## orthorhombic Ta3HfSi2 (Fmm2)
r2SCAN results
r2SCAN superconducting coherence length in the clean limit: 724 nm
defect-free London length λL: 61 nm
r2SCAN product λ⟨ω²⟩ of EPC constant and mean square phonon frequency: 172 meV²
ω_log (r2SCAN): 15.9 meV

## orthorhombic ordered ScIn1.5Al0.5 (Cmmm), (151) slab
r2SCAN results
work function φ: 3.93 eV

## NbCo2B (Pnma)
r2SCAN results
mass per unit volume: 8.66 g/cm³
energy above the convex hull of competing phases: 87 meV per atom
E_coh per atom: 5.86 eV atom⁻¹
DOS at EF: 0.27 per eV per atom

## orthorhombic Mg13Sc3 (Amm2)
r2SCAN results
r2SCAN resistivity of a square wire of width 8 nm at 300 K, including any spin-orbit correction: 47.4 μΩ-cm
electron transport relaxation time τtr at 300 K (Drude model, r2SCAN, incl. any SOC correction): 15.4 fs
ρph(77 K) from Ziman's formula (r2SCAN, with any SOC correction): 4.55 μΩ-cm
unscreened plasma frequency (r2SCAN, spin-orbit corrected where applicable): 3.12 eV
(1/ρ)(dρ/dT) of the phonon-limited resistivity at 300 K in r2SCAN with any SOC correction: 0.372 % per K
ratio of the largest to the smallest principal resistivity: 2.04

## monoclinic GeSe2O6 (P2_1/c)
HSE06 with spin-orbit coupling results
calculated bandgap: 5.78 eV
experiment: band gap = 5.27 eV (powder, optical diffuse reflectance)

## Heusler GaHfCo2
r2SCAN results
solar absorptivity of a planar surface: 51 %
visible light transmittance of a film 10 nm thick: 25 %
−ε′/ε″ (532 nm): 0.00
optical reflectance for 532 nm light: 44 %

## orthorhombic Zn2SrO3 (P2_12_12_1)
HSE06 results
calculated bandgap: 2.92 eV

## trigonal Fe5Si (P-3m1), (01-12) slab
r2SCAN results
work function φ: 4.75 eV

## monoclinic Cu3Ca2Si5 (Pm)
r2SCAN results
mass per unit volume: 4.17 g/cm³
energy above the convex hull of competing phases: 62 meV per atom
E_coh per atom: 4.26 eV atom⁻¹
DOS at EF: 0.27 per eV per atom

## rhombohedral SnBi2Te4 (R-3m)
HSE06 results
remark: without spin-orbit coupling
calculated bandgap: 0.83 eV

## cubic Sc3CaAsSe3 (Pm-3m)
r2SCAN results
mass per unit volume: 4.69 g/cm³
energy above the convex hull of competing phases: 70 meV per atom
E_coh per atom: 4.93 eV atom⁻¹
DOS at EF: 0.42 per eV per atom

## orthorhombic sodium ozonide (Imm2)
r2SCAN results
net spin moment: 0.00 μB/atom